Simulation summary

1. SiPS in Pnna, orthorhombic: HSE06+D3 computed direct gap E$_{g}$^dir 3.09 eV, crystal density 2.53 g cm⁻³, decomposition energy (negative if stable) 66 meV per atom
2. rubidium aluminate (RbAlO$_{2}$) in I$\bar{4}$2d, tetragonal: DFT (r2SCAN) computed direct gap E$_{g}$^dir 4.75 eV
3. Sn$_{2}$PbO$_{6}$ in P$\bar{3}$1m, trigonal: hybrid DFT (HSE06) computed direct gap E$_{g}$^dir 1.28 eV
4. NaB$_{5}$C in P4mm, tetragonal: hybrid DFT (HSE06) computed direct gap E$_{g}$^dir 2.11 eV
5. NaLi2YH6 in Fm-3m: DFT-PBE computed direct gap E$_{g}$^dir 1.11 eV
6. SrGeSi3O9 in P-6c2: DFT (r2SCAN) computed direct gap E$_{g}$^dir 5.12 eV
7. LiCl·H$_{2}$O in Cmcm, orthorhombic: DFT (r2SCAN) computed direct gap E$_{g}$^dir 6.16 eV
8. cesium hydroxide (CsOH) in Pnma, orthorhombic: PBE0 computed direct gap E$_{g}$^dir 5.65 eV, crystal density 3.95 g cm⁻³
9. copper thiophosphate (Cu$_{3}$PS$_{4}$) in I$\bar{4}$2m, tetragonal: hybrid DFT (HSE06) computed direct gap E$_{g}$^dir 2.29 eV
10. NbOCl2F in P-1: hybrid DFT (HSE06) computed direct gap E$_{g}$^dir 3.08 eV
11. elpasolite BiNaCs$_{2}$Br$_{6}$: hybrid DFT (HSE06) computed direct gap E$_{g}$^dir 4.08 eV
12. cesium lithium tungstate (CsLiWO$_{4}$) in C222$_{1}$, orthorhombic: hybrid DFT (HSE06) computed direct gap E$_{g}$^dir 6.16 eV
13. CsMgCl3 in P63/mmc: hybrid DFT (HSE06) computed direct gap E$_{g}$^dir 6.80 eV; vs experiment: band gap = 8.5 eV
14. M'-lutetium tantalate in P2/c, monoclinic: hybrid DFT (HSE06) computed direct gap E$_{g}$^dir 6.12 eV
15. double perovskite MoNiBa$_{2}$O$_{6}$: r2SCAN+U computed direct gap E$_{g}$^dir 2.83 eV
16. RhCu$_{3}$Cl$_{6}$ in R$\bar{3}$, rhombohedral: hybrid DFT (HSE06) computed direct gap E$_{g}$^dir 2.52 eV
17. BaTa$_{2}$O$_{11}$As$_{2}$ in R32, rhombohedral: DFT (r2SCAN) computed direct gap E$_{g}$^dir 4.28 eV
18. Ce$_{4}$Li$_{2}$N$_{4}$S$_{3}$ in R$\bar{3}$m, rhombohedral: hybrid DFT (HSE06) computed direct gap E$_{g}$^dir 2.20 eV
19. β-silver iodide in P6$_{3}$mc, hexagonal: hybrid DFT (HSE06) computed direct gap E$_{g}$^dir 2.53 eV; vs experiment: band gap = 2.8 eV (wurtzite, 300 K)
20. Ba3Gd4O9 in R3: DFT (r2SCAN) computed direct gap E$_{g}$^dir 3.86 eV
21. cobalt sulfarsenide (CoAsS) in Pmn2$_{1}$, orthorhombic: hybrid DFT (HSE06) computed direct gap E$_{g}$^dir 1.77 eV
22. SrMnO3 in Pm-3m: DFT (r2SCAN) computed direct gap E$_{g}$^dir 0.96 eV; vs experiment: SrMnO3 (4H hexagonal perovskite, P63/mmc): band gap = 2.5 eV (film, UV-Vis transmission)
23. ZrSnO4 in Cmmm: hybrid DFT (HSE06) computed direct gap E$_{g}$^dir 3.89 eV
24. GaZn$_{2}$Se$_{3}$Br in Pm, monoclinic: hybrid DFT (HSE06) computed direct gap E$_{g}$^dir 2.41 eV